| formula | symmetry | experiment | functional | volume per atom [A^3/atom] |
|---|---|---|---|---|
| trigonal Ti6CN | P-31c | - | r²SCAN | 14.1 |
| orthorhombic Sr3In11 | Immm | volume = 28.10 Å³/atom (170 K, diffraction) | r²SCAN | 28.4 |
| orthorhombic ordered ScSe0.25S0.75 | Cmmm | - | r²SCAN | 18.4 |
| MnNi5 | Cmmm | - | OFR2 | 10.8 |
| rhombohedral ScAlB3 | R-3m | - | r²SCAN | 10.2 |
| cubic In4Bi3As | P-43m | - | r²SCAN+rVV10 | 35.2 |
| monoclinic SrCu3As2 | C2/m | - | r²SCAN | 17.9 |
| tetragonal Hf2ZrGe2 | P4/mbm | - | r²SCAN | 18.9 |
| CaPbO3 | Pnma | - | PBE0 | 13.5 |
| dolomite CaMg(CO3)2 | - | volume = 10.65 Å³/atom (diffraction) | r²SCAN+rVV10 | 10.5 |
| MgHgZn2S4 | I-4 | - | r²SCANh | 21.7 |
| orthorhombic Ca3PbS4 | Pmmm | - | r²SCAN+rVV10 | 23.8 |